Calculated properties

compound & symmetry & system & method & remark & result & lab value \\
\hline
Sc2Ge2Te5 & P-3m1 & -0.5% [11-20] uniaxial strain & rev-vdW-DF2 & doubtful & effective mass of electrons 0.49 m_0 & - \\
GeSi4 & R-3m & -1.5% biaxial strain in the (0001) plane & DFT-PBE & - & unit-cell edge length c 48.04 Å; D_calc 2.995 g/cm3; average nearest-neighbour interatomic distance 2.362 Å; shortest bond length from Ge to its first coordination sphere 2.378 Å; longest Ge–neighbour distance in the first coordination sphere 2.422 Å & - \\
FeBi2LaO6 & R3 & under an applied pressure of 10 GPa & DFT (r2SCAN) & - & lattice constant a 5.873 Å; unit-cell edge length c 13.63 Å; D_calc 8.670 g/cm3; average nearest-neighbour interatomic distance 2.103 Å; shortest bond length from Fe to its first coordination sphere 1.977 Å; longest Fe–neighbour distance in the first coordination sphere 2.097 Å & - \\
TiCo & P-6m2 & - & DFT-PBE & - & lattice constant a 2.876 Å; unit-cell edge length c 3.781 Å; D_calc 6.549 g/cm3; average nearest-neighbour interatomic distance 2.516 Å; minimum Co–neighbor distance d_min 2.516 Å & - \\
WMoSe2Te2 & P3m1 & at 1.5 GPa & GLLB-SC & - & harmonic average of the effective mass of holes over crystal directions 1.006 m_0 & - \\
TaTlPb2O6 & Fm-3m & - & hybrid DFT (HSE06) & - & calculated band gap Eg 3.29 eV & - \\
Sn4Cu3Au & P2/m & under an applied pressure of 3 GPa & PET-OMAD-S (machine-learned potential) & - & volume per atom 18.7 A^3/atom & - \\
KSbF6 & P42/mcm & at 10 GPa & PBEsol+D3(BJ) & - & volume per atom 13.2 A^3/atom & - \\
WHfCAl & R3m & - & DFT-PBE & - & mean density of states in a window of roughly ±0.2 eV centred on EF 0.458 states/eV per atom; average Fermi velocity 3.934 10⁵ m/s; GH 70.62 GPa; isotropic Young's modulus in the Voigt–Reuss–Hill (VRH) scheme 185.6 GPa; c11 305.2 GPa; c12 90.56 GPa & - \\
Ni2LaB2C & I4/mmm & - & DFT-PBE & - & mean density of states in a window of roughly ±0.2 eV centred on EF 0.385 states/eV per atom; Drude ħω_p (rms average over x, y and z) 4.565 eV; free-carrier plasma energy in the ab plane 4.875 eV; ħω_p,c 3.872 eV; direction-averaged ρλ 12.01 10⁻¹⁶ Ω m²; ab-plane ρ × λ 10.16 10⁻¹⁶ Ω m² & - \\
In3PAs2 & P3m1 & - & hybrid DFT (HSE06) & - & calculated band gap Eg 0.49 eV & In3PAs2 (alloy, F-43m): band gap 0.7 eV (0 K, transmission edge and photoluminescence) \\
BiCuCa2O4 & P4/mmm & - & PBE+D3(BJ) & doubtful: it includes the strain energy of another functional's geometry & formation energy per atom -1.62 eV/atom & - \\
calomel (HgCl) & - & under biaxial strain of +1% in the (100) plane & SevenNet-0+D3(BJ) (machine-learned potential) & - & strain energy 0.397 meV per atom; avg. in-plane stress (+ = tension) 0.236 GPa & - \\
In5Cl9 & R-3c & under an applied pressure of 6 GPa & DFT-PBEsol & - & calculated lowest direct bandgap 2.048 eV & - \\
CdMgTe2 & P-4m2 & -2.4% [001] uniaxial strain & DFT-PBEsol & doubtful: the differences between the cells may be largely numerical noise or rounding & lowest q = 0 optical phonon frequency ν_opt (minus sign if imaginary) 45.46 cm⁻¹ & - \\
ScMg3 & Pm-3m & - & DFT-PBEsol & - & c44 44.96 GPa; Poisson's ratio from the Hill-averaged bulk and shear moduli 0.334 & - \\
Mg2GeO4 & Fd-3m & +2% biaxial strain in the (110) plane & DFT (LDA) & - & strain energy 8.486 meV per atom; avg. in-plane stress (+ = tension) 6.708 GPa & - \\
MnRbCsCl4 & I4mm & (101)-layered antiferromagnetic order & DFT-PBE & - & D_calc 3.113 g/cm3; average nearest-neighbour interatomic distance 2.795 Å & - \\
RhSr2O4 & I4/mmm & - & PET-OMat-S (machine-learned potential) & - & volume per atom 14.0 A^3/atom & - \\
MnCrPGe & Cm & - & MACE-MPA-0 (machine-learned potential) & doubtful: it relaxed to a cell whose proportions differ from the given one's by over 8% & formation energy per atom -0.26 eV/atom & - \\
Ge2Ga2O5 & P-3m1 & - & SevenNet-0 (machine-learned potential) & doubtful: it includes the strain energy of another functional's geometry & formation energy per atom -1.15 eV/atom & - \\
Co5O8 & F-43m & - & optB88-vdW & - & calculated band gap Eg 0.00 eV & - \\
SnZnO3 & R32 & under biaxial strain of -2.4% in the (0001) plane & HSE06@PBE & - & calculated lowest direct bandgap 2.899 eV & unstrained SnZnO3 (R-3): optical gap 3.7 eV (at an unstated temperature, by optical absorption) \\
Zn4SiGe3N8 & P1 & -2.4% uniaxial strain along [010] & DFT-PBE & - & volume per atom 11.9 A^3/atom & - \\